| Crystal | Symmetry | System | Theory | Average volume per atom [Å3/atom] | expt. |
|---|---|---|---|---|---|
| Sr2AlTaO6 | P4/mmm | started as P4/mmm (form 2) | DFT-r2SCAN | 12.1 | - |
| triclinic C10H11NTe | P-1, triclinic | at 1 GPa | r2SCAN+D3(BJ) | 9.7 | C10H11NTe (P-1) at ambient pressure: volume 11.24 Å³/atom (294 K, diffraction) |
| monoclinic Au2HgSiS3Se | Cm, monoclinic | - | DFT-PBEsol | 22.2 | - |
| monoclinic ordered SnCdSe1.5Te0.5 | C2/m, monoclinic | at 1.5 GPa | DFT-PBEsol | 24.9 | - |
| tetragonal RuIr8 intermetallic | I4/mmm, tetragonal | -1.5% uniaxial strain along [100] | DFT-r2SCAN | 14.1 | - |
| V2Pt3Zn | P4/mmm | - | SOGGA11 | 14.5 | - |
| monoclinic scandium pyrogermanate (Sc2Ge2O7) | C2/m, monoclinic | at 9 GPa | rigid-ion Morse (force field) | 12.0 | - |
| tetragonal tungsten ruthenium iron silicide (WRu3FeSi5) | P4mm, tetragonal | - | MACE-MPA-0 (machine-learned potential) | 12.5 | - |
| orthorhombic Ti3Mo5 intermetallic | Imm2, orthorhombic | - | DFT-r2SCAN | 15.8 | - |
| rhombohedral Ti2Al3Pt3 intermetallic | R-3m, rhombohedral | - | DFT-r2SCAN | 15.2 | - |
| tetragonal cesium rubidium ruthenium fluoride (Cs2RbRuF6) | I4/m, tetragonal | - | PET-OMat-S (machine-learned potential) | 20.9 | - |
| cubic calcium metasilicate perovskite | - | - | r2SCAN+D3(BJ)-ATM | 9.0 | CaSiO3 (P-1): volume 13.23 Å³/atom (diffraction) |